Within DFT-PBEsol, anatase-type SnO2 (I4_1/amd) (+2.4% biaxial strain in the (001) plane, other dimensions held) (remark: doubtful) is found to have a harmonic average of the effective mass of holes over crystal directions of 3.015 m₀. Within CHGNet 0.3.0 (machine-learned potential), V2W3C2N3 (Pm) (+1.5% biaxial strain in the (001) plane) is found to have a cell volume per atom of 10 A^3/atom. Ga2Al2SiO8 (Cm) (-0.75% biaxial strain in the (001) plane) was studied in HSE06@PBE, where its calculated electronic band gap equals 5.4 eV. Within SevenNet-l3i5 (machine-learned potential), B2NP (P3m1) (remark: doubtful: it relaxed to a cell whose proportions differ from the given one's by over 8%) is found to have an isotropic shear modulus μ (Hill approximation) of 138.9 GPa, a Hill Young's modulus E_H of 352.8 GPa, an elastic stiffness c11 of 397.2 GPa, an elastic stiffness c12 of 162.0 GPa, an elastic stiffness c13 of 139.7 GPa and an elastic stiffness c33 of 667.5 GPa. Within MACE-MPA-0 (machine-learned potential), Li3Pb (Fm-3m) is found to have a lowest Γ-point phonon frequency excluding acoustic modes (imaginary reported as negative) of 178.9 cm-1. Within DFT-r2SCAN, TiCd (Pm-3m) is found to have a ΔE (vs. P4/nmm phase) of 137.3 meV/atom. Within PBEsol+D3, Si5C3 (Pm) is found to have a N(E) within ~0.2 eV of E_F of 0.249 states/eV per atom. SiC (R-3m) was studied in DFT-PBEsol, where its elastic stiffness c33 equals 501.4 GPa, its elastic stiffness c44 equals 116.5 GPa, its Poisson's ratio ν_H in the Hill approximation equals 0.182, its longitudinal sound velocity v_l (polycrystalline) equals 11.65 km s⁻¹, its isotropic aggregate V_S equals 7.266 km s⁻¹ and its Debye temperature Θ_D from the average sound velocity equals 1074 K. In the lab, SiC (3C, F-43m) shows a Debye temperature of 1200 K. In the lab, SiC (phase not stated) shows a Poisson's ratio of 0.17 (ceramic grade SiC-1), a longitudinal speed of sound of 12000 m/s (ceramic, sintered, typical value) and a transverse speed of sound of 7600 m/s (ceramic, 1.8% porosity). Within PET-MAD-S 1.6 (machine-learned potential), Cu4SnN4 (P-43m) is found to have a cell volume per atom of 12 A^3/atom. Within r²SCAN+D3(BJ), ZrSSe (P-3m1) is found to have a cell volume per atom of 24 A^3/atom. Within DFT-PBEsol, rock salt LaBi (remark: without LO-TO splitting) is found to have a top zone-centre optical mode of 108 cm-1. NbAl2 (I4/mmm) (at 6 GPa) was studied in DFT-PBE, where its lowest Γ-point phonon frequency excluding acoustic modes (imaginary reported as negative) equals 231.3 cm-1. CoNiGeSi (Pm) was studied in MACE-MPA-0 (machine-learned potential), where its compression modulus equals 158 GPa. Within DFT (LDA), chalcopyrite AgGaTe2 is found to have a compression modulus of 54 GPa. In the lab, it shows a bulk modulus of 41.2 GPa (by x-ray diffraction under pressure, on a powder). TiWO5 (Pmn2_1) (+1% biaxial strain in the (001) plane, other dimensions held) was studied in DFT-PBE, where its strain-induced change in total energy equals 2.349 meV/atom and its average in-plane stress (σ_xx + σ_yy)/2 (tensile > 0) equals 2.694 GPa. Within DFT-PBEsol, NiCu8Sb3 (I-4m2) (+1% uniaxial strain along [001]) is found to have a lattice constant a of 3.811 Å, a c-axis lattice parameter of 23.18 Å, a crystallographic density D_x of 9.200 g/cc, a mean NN distance of 2.681 Å, a shortest bond length from Sb to its first coordination sphere of 2.652 Å and a longest Sb bond length in the first coordination shell of 2.748 Å. Within HSEsol, La2ScInO6 (P21/c) (+1.2% biaxial strain in the (001) plane) is found to have a calculated electronic band gap of 5.8 eV. RhCoAl2 (P4/mmm) was studied in DFT-PBE, where its lattice constant a equals 2.940 Å, its c-axis lattice parameter equals 5.829 Å, its crystallographic density D_x equals 7.114 g/cc and its mean NN distance equals 2.517 Å. Within DFT-PBEsol, WTi3Si2Ta2 (Pm) is found to have a formation energy per atom of -0.2 eV atom⁻¹. Within AM05, SiGe (Pmma) (-3% biaxial strain in the (010) plane, other dimensions held) (remark: without LO-TO splitting) is found to have a top zone-centre optical mode of 519 cm-1. In the lab, Si0.5Ge0.5 (diamond-type random alloy, Fd-3m) shows a highest zone-centre phonon of 490 cm⁻¹ (film, 300 K, Raman scattering). Co2CSe (Pmn2_1) was studied in DFT-PBE, where its calculated electronic band gap equals 0.0 eV. WMoN2 (P63/mmc) was studied in DFT-PBE, where its N(E) within ~0.4 eV of E_F equals 0.359 states/eV per atom. Within DFT-PBEsol, Y2GeSiO7 (Cm) is found to have a formation energy per atom of -3.0 eV atom⁻¹. PbZrO3 (P4mm) was studied in DFT-PBEsol (remark: doubtful: it includes the strain energy of another functional's geometry), where its ΔE (vs. I4/m phase) equals -56.05 meV/atom.